formula; symmetry; case; experiment; theory; remark; result
Zr3Al3C5; P63/mmc; -4.5% biaxial strain in the (10-10) plane; -; DFT-PBEsol; -; average volume per atom 11.2 Å^3/atom
wurtzite ZnS; P63mc, hexagonal; biaxial ε∥ = -0.5%, (0001) plane; unstrained ZnS (P63mc): volume 19.81 Å³/atom (diffraction); PBEsol+D3(BJ); -; average volume per atom 18.6 Å^3/atom
β-Si3N4; P63/m, hexagonal; biaxial ε∥ = -0.8%, (0001) plane; unstrained Si3N4 (P63/m): electronic permittivity 4; DFT-PBEsol; -; "lowest zone-centre optic mode frequency (negative when imaginary) 168.4 cm⁻¹; orientationally averaged electronic relative permittivity εr,∞ 4.292"
TaNbC2; R-3m, rhombohedral; biaxial ε∥ = +3%, (0001) plane; -; DFT-PBEsol; -; "electronic density of states near the Fermi level (within about 0.2 eV) 0.363 states/eV per atom; mean Fermi speed 7.100 10⁵ m/s"
HfTiFe2H2; Amm2; -0.8% biaxial strain in the (001) plane; -; DFT-PBE; doubtful; total magnetic moment per atom 0.08 μB per atom
α-LiH2N; I-4, tetragonal; biaxial ε∥ = -1.5%, (110) plane; -; DFT-PBEsol; doubtful: two programs disagree under PBEsol; directionally averaged hole effective mass (harmonic mean) 3.663 m₀
TaNbRu2; P4/mmm, tetragonal; -; -; DFT-PBE; -; "electronic density of states near the Fermi level (within about 0.2 eV) 1.091 states/eV per atom; mean Fermi speed 4.573 10⁵ m/s"
Cu4S2TeSe; P-6m2, hexagonal; -; -; MACE-MPA-0 (machine-learned potential); -; ΔEf -0.05 eV per atom
D023 HfAl3; -; -; -; PET-MAD-S 1.6 (machine-learned potential); -; average volume per atom 16.9 Å^3/atom
PbSnO2; P4/nmm, tetragonal; biaxial ε∥ = -0.8%, (001) plane; -; PET-OMAD-S+D3(BJ) (machine-learned potential); -; "E(ε) − E(0) 1.106 meV/atom; average in-plane stress (σxx + σyy)/2 (tensile > 0) -1.287 GPa"
CdZn3S2Se2; R3m; -1.2% biaxial strain in the (11-20) plane; -; Stillinger-Weber (force field); -; average volume per atom 22.1 Å^3/atom
In7P4As3; Cm, monoclinic; biaxial ε∥ = +1.2%, (001) plane; -; PBEsol+D3(BJ); -; computed bandgap 0.23 eV
Al4N3P; P-43m, cubic; -; -; optB88-vdW; -; "polycrystalline shear modulus in the Voigt-Reuss-Hill approximation 87.91 GPa; Hill-averaged Young's modulus 221.0 GPa; elastic stiffness constant C11 225.4 GPa; elastic stiffness constant C12 114.6 GPa; elastic stiffness constant C44 119.8 GPa; νH 0.257"
Ta3NbN4; C2/m, monoclinic; -; -; SCAN; doubtful: it includes the strain energy of another functional's geometry; ΔEf -1.19 eV per atom
RuBi2FeO6; C2/m, monoclinic; -; -; DFT-PBEsol; -; "electronic density of states near the Fermi level (within about 0.2 eV) 0.626 states/eV per atom; spin polarization near EF -33.52 %"
BeZn2S2Te; Imm2, orthorhombic; -; -; MACE-MPA-0 (machine-learned potential); -; ΔEf -0.65 eV per atom
Cd2SSe; -; two-dimensional (2D) nanosheet; -; DFT-PBEsol; doubtful; electron affinity 4.73 eV
Li2VNbO6; R-3, rhombohedral; -; -; DFT-PBE; -; ΔEf -2.37 eV per atom
K2PdCl4; P4/mmm, tetragonal; (001)-plane biaxial strain: +1.5%, cell clamped out of plane; -; DFT-PBEsol; -; "E(ε) − E(0) 1.014 meV/atom; average in-plane stress (σxx + σyy)/2 (tensile > 0) 0.487 GPa"
ZnFe2Se4; Fd-3m; no spin; -; DFT (LDA); -; average volume per atom 17.6 Å^3/atom
W3HfS8; P-6m2, hexagonal; biaxial ε∥ = -2%, (0001) plane; -; PBE+D3(BJ); -; "electronic density of states near the Fermi level (within about 0.4 eV) 0.118 states/eV per atom; E(ε) − E(0) 13.14 meV/atom; average in-plane stress (σxx + σyy)/2 (tensile > 0) -5.827 GPa"
Ca5OS4; I4/mmm, tetragonal; -; -; LAK; doubtful: it includes the strain energy of another functional's geometry; ΔEf -2.50 eV per atom
LaRh2As2; P4/nmm, tetragonal; -; -; DFT-r2SCAN; -; electronic density of states near the Fermi level (within about 0.2 eV) 0.638 states/eV per atom
Rb2CdHfTe4; P-6m2, hexagonal; -; -; DFT-PBE; -; ΔEf -0.54 eV per atom